Calculated properties

Crystal & Symmetry & Method & Remark & Result & experimental value \\
\hline
ZnCd2Se3 & P3m1 & HSE06 & - & calculated bandgap 1.58 eV & ZnCd2Se3 (alloy, P63mc): band gap 1.99 eV (295 K, photoluminescence) \\
tetragonal intermetallic HfTiMnPt & P4mm & r2SCAN & without LO-TO splitting & highest phonon wavenumber at q = 0 (without LO–TO splitting) 318 cm-1 & - \\